DFT results

When MgNb2Ni3 [#123] (with the lattice vectors of MgNb2Ir3) is calculated with DFT (LDA), the computed energy band gap is 0.00 eV.
We ran hybrid DFT (HSE06) on CdCo2P2 [#139] ((100) biaxial strain, ε = -0.75%) and found that its computed energy band gap is 0.00 eV.
When BeZn5S6 [#156] is calculated with hybrid DFT (HSE06), the computed energy band gap is 3.63 eV.
When Au2ScF5 [#71] (at 6 GPa) is calculated with hybrid DFT (HSE06), the computed energy band gap is 1.44 eV.
When Nb2Ru [#69] is calculated with hybrid DFT (HSE06), the computed energy band gap is 0.00 eV.
We ran HSEsol on Zr4W [#87] and found that its computed energy band gap is 0.00 eV.
We ran HISS+SOC on InGa2B2As5 [#160] (at 1.5 GPa) and found that its computed energy band gap is 0.47 eV.
We ran r2SCAN-L on LaAgZn2 [#225] and found that its computed energy band gap is 0.00 eV.
We ran r2SCAN-L on MgHfCoGa [F-43m] and found that its computed energy band gap is 0.00 eV.
When Mg2Cd3ZnTe6 [P-4m2] is calculated with DD-r2SCANH, the computed energy band gap is 2.53 eV.
We ran LAK on Ca4Ni [Pm-3m] and found that its computed energy band gap is 0.00 eV.
When Ge2ZrTiO8 [#44] is calculated with hybrid DFT (HSE06), the computed energy band gap is 3.44 eV.
When unstrained CdSe (zincblende, F-43m) is measured, the band gap is 1.7 eV (300 K). We ran SCAN+rVV10 on zinc-blende CdSe [F-43m] (+2.4% biaxial strain in the (110) plane, other dimensions held) and found that its computed energy band gap is 0.75 eV.
We ran hybrid DFT (HSE06) on AlCl3 [R-3c] and found that its computed energy band gap is 4.68 eV.
When Sc2NbVSi2 [P-4m2] is calculated with HSE03, the computed energy band gap is 0.00 eV.
When unstrained Zn2PN3 (Cmc21) is measured, the band gap is 3.8 eV (powder, 295 K, diffuse reflectance). When wurtzite-derived Zn2PN3 (+1% uniaxial deformation along [100]) is calculated with DD-RSH-CAM, the computed energy band gap is 4.89 eV.
We ran hybrid DFT (HSE06) on Ag2Ga2S3Te [C2] (-1.5% biaxial strain in the (001) plane) and found that its computed energy band gap is 1.98 eV.
We ran PBEsol+D3(BJ) on LiBaTlSb2 [#119] and found that its computed energy band gap is 0.00 eV.
When Ti3SSe5 [#156] (at 2 GPa) is calculated with HSE06+D3(BJ), the computed energy band gap is 0.00 eV.
We ran WC on Ag2CuAl9 [P-3m1] and found that its computed energy band gap is 0.00 eV.
When unstrained VO2 (monoclinic M) is measured, the band gap is 0.7 eV (approximate, insulating low-temperature phase). When rutile VO2 (+2% uniaxial deformation along [110]) is calculated with PBEsol+SOC, the computed energy band gap is 0.00 eV.
When VNbMoP3 [#146] ((0001) biaxial strain, ε = +0.8%) is calculated with hybrid DFT (HSE06), the computed energy band gap is 0.00 eV.
When InGaS2 [R3m] (-1% uniaxial strain along [0001]) is calculated with DFT (LDA), the computed energy band gap is 0.84 eV.
We ran HSE06+D3(BJ) on SnPt2S2Te3Se [#8] (remark: doubtful: it relaxed to a cell whose proportions differ from the given one's by over 8%) and found that its computed energy band gap is 0.00 eV.